DFT results

## Pt8Ge (space group I4/mmm), on the lattice of Ru8Ge
r²SCAN results
average nearest-neighbor distance: 2.651 Å
mean distance between the platinum site and the 12 closest atoms: 2.693 Å

## C18H10Cl2O2S2 (space group P-1), under uniaxial strain of -1.5% in the [100] direction
r²SCAN+D3(BJ) results
remark: doubtful: the cell isn't fully relaxed
effective mass of electrons: 6.29 m_0

## PbSrPBr (space group R3m), under uniaxial strain of +1.5% in the [1-100] direction
r²SCAN+rVV10 results
average strain perpendicular to the loading direction: -0.473 %

## Fe2Pd4SeS3 (space group Cm)
HSE results
remark: doubtful: it includes the strain energy of another functional's geometry
formation energy: -0.1 eV atom⁻¹

## CrPd6Zn (space group P4/mmm), uud state
GGA-PBEsol results
highest spin magnetic moment among all atomic sites: 2.523 μB
average DOS within approximately ±0.4 eV of the Fermi level: 0.994 states/eV per atom
near-E_F spin polarization: 10.56 %

## PbZrP2O8 (space group C2/m), in the BaZrP2O8 lattice
rSCAN results
theoretical minimum direct energy gap: 4.459 eV

## TaNbNi4 (space group P-3m1)
r²SCAN results
formation energy: -0.2 eV atom⁻¹

## C18H19Br2FeN6O3S2 (space group Cc)
r²SCAN+rVV10 results
atomic volume: 11 A^3/atom

## TaNb2Co2Al7 (space group Cm), under uniaxial strain of -0.75% in the [010] direction
GGA-PBEsol results
average DOS within approximately ±0.4 eV of the Fermi level: 0.663 states/eV per atom
elastic strain energy: 0.853 meV per atom
uniaxial stress σ (positive in tension): -2.286 GPa

## BaVAs2O8 (space group C2/m), (001) biaxial strain, ε = -0.5%
HSE results
magnetization M: 0.1 Bohr magnetons per atom

## B2 SrS
AFQMC results
atomisation energy per atom: 4.511 eV atom⁻¹
experimental value: SrS (rock salt, Fm-3m): cohesive energy 213.7 kcal/mol, or 4.633 eV per atom

## Sc2IrNi2Pt (space group C2/c)
GGA-PBEsol results
atomic volume: 15 A^3/atom

## LaCuAuGa2 (space group I-4m2)
PBEsol+D3(BJ) results
average DOS within approximately ±0.2 eV of the Fermi level: 0.577 states/eV per atom

## η-AuSn4 (space group Ccce)
DFT-LDA results
atomic volume: 25 A^3/atom
experimental value: AuSn4 (Aea2): volume 24.84 Å³/atom (diffraction)

## Ba3IrO6 (space group Fm-3m)
MACE-MPA-0 (machine-learned potential) results
remark: without LO-TO splitting
highest-frequency Γ mode without LO–TO splitting: 725 cm⁻¹

## ZnHg2SSe2 (space group P3m1)
GGA-PBEsol results
atomic volume: 21 A^3/atom

## Fe3Rh5 (space group P4/mmm)
GGA-PBEsol results
calculated density: 11.21 g/cm³
average nearest-neighbor distance: 2.560 Å
a-axis lattice constant: 2.649 Å
c lattice constant: 14.40 Å
mean distance between the iron site and the 12 closest atoms: 2.593 Å

## Ge4SSe2Te (space group I-4m2)
GGA-PBEsol results
atomic volume: 22 A^3/atom

## YBi (space group Pm-3m)
GGA-PBEsol results
remark: doubtful
Fermi velocity averaged over the Fermi surface: 3.424 10⁵ m/s

## CoGe2 (space group Cmce), under uniaxial strain of -2% in the [100] direction
CHGNet 0.3.0 (machine-learned potential) results
elastic strain energy: 1.686 meV per atom
uniaxial stress σ (positive in tension): -1.575 GPa

## Cu2InSeS2 (space group Cc)
PET-OMAD-S (machine-learned potential) results
lowest ω_opt(Γ) (< 0 if imaginary): 50.71 cm⁻¹

## Rb2CuBrCl2I (space group Amm2)
PET-OMat-S (machine-learned potential) results
remark: not the ground state
atomic volume: 38 A^3/atom

## LaPdAs (space group I41md)
HSE results
formation energy: -1.5 eV atom⁻¹

## MnFePt6Ni (space group Fmm2)
GGA-PBEsol results
atomic volume: 14 A^3/atom

## orthorhombic AgCNS, under uniaxial strain of +2% in the [001] direction
r²SCAN results
directionally averaged hole effective mass (harmonic mean): 0.961 m_0
elastic strain energy: 0.284 meV per atom
uniaxial stress σ (positive in tension): 0.215 GPa

## Nb4B2SnSe (space group P-6m2)
GGA-PBEsol results
formation energy: -0.7 eV atom⁻¹

## ScI3 (space group P63/m), started as P63
DSH results
theoretical minimum direct energy gap: 3.965 eV

## RbCuScF6 (space group P312)
rev-vdW-DF2 results
remark: doubtful: the average over energy may be far from the value at the Fermi level itself, and can even change the other way
average DOS within approximately ±0.2 eV of the Fermi level: 0.615 states/eV per atom

## MgV2S4 (space group Pnnm), in the MgNb2S4 lattice
HSE results
average nearest-neighbor distance: 2.418 Å
mean distance between the vanadium site and the 6 closest atoms: 2.404 Å

## La12Ga3Al (space group P4/mmm)
PET-OMat-S (machine-learned potential) results
single-crystal elastic constant C44: 24.22 GPa
Poisson's ratio (Hill): 0.304
speed of sound (longitudinal, polycrystalline): 3.016 km s⁻¹
speed of sound (shear waves, polycrystal): 1.600 km s⁻¹
θ_D^el: 170.8 K

## ScPt2Cd (space group P4/mmm), at 20 GPa
WC results
average DOS within approximately ±0.2 eV of the Fermi level: 0.256 states/eV per atom
Fermi velocity averaged over the Fermi surface: 8.067 10⁵ m/s

## TaWV2Se8 (space group Imm2), spin-restricted
rVV10 results
atomic volume: 21 A^3/atom